Simulation summary

Calculations on yttrium niobate (P2/c, no. 13) with SevenNet-l3i5 (machine-learned potential) yield a formation energy per atom of -3.08 eV/atom.

Calculations on NbReS2Se2 (P-6m2, no. 187) with PBE+D3(BJ) yield an electronic density of states near the Fermi level (within about 0.2 eV) of 0.742 states/eV per atom.

With DFT (r2SCAN), we obtain for GeSn2 (P-3m1, no. 164) a cell volume per atom of 31.0 Å^3/atom.

With DFT (r2SCAN), we obtain for Nb2BAs (P63/mmc, no. 194) a cell volume per atom of 14.9 Å^3/atom.

With DFT (PBE), we obtain for AgInPCl (P3m1) (+4.5% biaxial strain in the (10-10) plane, other dimensions held) a mean NN distance of 2.481 Å, a shortest Cl–neighbor distance in the first coordination shell of 2.545 Å and a longest center-to-vertex distance in the Cl coordination polyhedron of 3.271 Å.

With DFT (r2SCAN), we obtain for MoSSe (P63mc, no. 186) (remark: doubtful: it includes the strain energy of another functional's geometry) a formation energy per atom of -0.85 eV/atom.

With PET-MAD-S 1.6 (machine-learned potential), we obtain for MgCd3S2Se2 (P3m1) an elastic stiffness coefficient c44 of 14.71 GPa, a Poisson's ratio (Hill) of 0.359, a longitudinal acoustic velocity (polycrystalline average) of 4.069 km/s, an isotropic aggregate V_S of 1.910 km/s and a Debye temperature from elastic constants of 215.1 K.

With DFT (PBEsol), we obtain for InAl3C3 (P-6m2, no. 187) (+1.5% strain applied along the [1-100] axis) an a of 3.435 Å, a c of 9.420 Å, a density ρ of 4.048 g/cm³, a mean NN distance of 2.022 Å, a shortest Al–neighbor distance in the first coordination shell of 1.970 Å and a longest center-to-vertex distance in the Al coordination polyhedron of 2.127 Å.

Calculations on rocksalt yttrium monosulfide (Fm-3m, no. 225) with MACE-MPA-0 (machine-learned potential) yield an arithmetic mean of the Voigt and Reuss shear moduli of 47.90 GPa, a Young's modulus E in the Hill approximation of 122.0 GPa, an elastic stiffness coefficient c11 of 216.8 GPa, an elastic stiffness coefficient c12 of 26.31 GPa, an elastic stiffness coefficient c44 of 29.07 GPa and a Poisson's ratio (Hill) of 0.274. When YS (Fm-3m) is measured, the shear modulus is 48.88 GPa (single crystal, isotropic average of ultrasonic single-crystal elastic constants), the Young's modulus is 125.5 GPa (single crystal, isotropic average of ultrasonic single-crystal elastic constants), the C11 is 250 GPa, the C12 is 20 GPa, the C44 is 30 GPa and the Poisson's ratio is 0.284 (single crystal, isotropic average of ultrasonic single-crystal elastic constants).

With DFT (PBE), we obtain for Zn3Si2GeN6 (P31m, no. 157) an a of 5.403 Å, a c of 5.296 Å, a density ρ of 5.072 g/cm³, a mean NN distance of 1.812 Å, a shortest Ge–neighbor distance in the first coordination shell of 1.784 Å and a longest center-to-vertex distance in the Ge coordination polyhedron of 1.784 Å.

Calculations on L12 ScPd3 with SCAN yield an electronic density of states near the Fermi level (within about 0.2 eV) of 0.602 states/eV per atom and a Fermi velocity averaged over the Fermi surface of 3.998 10⁵ m/s.

With DFT (PBE), we obtain for Pb4SnSe5 (I4/mmm, no. 139) a theoretical lowest direct band-gap energy E_dir of 0.158 eV.

With PBEsol+U, we obtain for Ca2SrTi3O9 (Amm2) an electron effective mass m* of 0.73 m_0.

With PET-OMat-S (machine-learned potential), we obtain for Fe2Co3Ni2 (I4mm, no. 107) (+1.2% strain applied along the [110] axis) an E_strained − E_unstrained of 0.364 meV atom⁻¹ and a uniaxial stress (tension positive) of 0.883 GPa.

With rev-vdW-DF2, we obtain for hafnium ditelluride (P-3m1, no. 164) (+2.4% strain along the [0001] axis, no transverse cell relaxation) (remark: without LO-TO splitting) a highest-frequency Γ mode without LO–TO splitting of 172 cm⁻¹.

With DFT (PBEsol), we obtain for Fe3TlTe3 (P63/m, no. 176) (-1% strain applied along the [0001] axis) an electronic density of states near the Fermi level (within about 0.4 eV) of 0.686 states/eV per atom, a spin polarisation near the Fermi level of 31.25 %, a highest spin magnetic moment among all atomic sites of 2.054 Bohr magnetons, an E_strained − E_unstrained of 0.649 meV atom⁻¹ and a uniaxial stress (tension positive) of -0.809 GPa.